Calculated properties

zinc selenide (#186), on the lattice of ZnS
functional: PBE0@PBE
calculated band gap: 3.9 eV
experiment: unstrained ZnSe (wurtzite, P63mc): band gap = 2.8 eV

Ta3VC4 (#12), C2/m order
functional: LDA
calculated band gap: 0.0 eV

Pt5HgP (#123)
functional: optB88-vdW
calculated band gap: 0.0 eV

LiCaHGeO4 (#4)
functional: PBE0@PBE
calculated band gap: 6.6 eV

CuInNF (#156)
functional: BLYP
calculated band gap: 0.0 eV

CuPt (P-6m2)
functional: LDA
calculated band gap: 0.0 eV

Pb2TiSnO6 (#99)
functional: GW (G₀W₀@PBE)
calculated band gap: 2.4 eV

epsilon-iron monosilicide (#198), +1% biaxial strain in the (111) plane
functional: GLLB-SC
remark: doubtful: the k-points may have missed a band edge, or a crossing of bands
calculated band gap: 0.4 eV
experiment: unstrained FeSi (cubic B20, P213): band gap = 0.07 eV (single crystal, infrared reflectivity)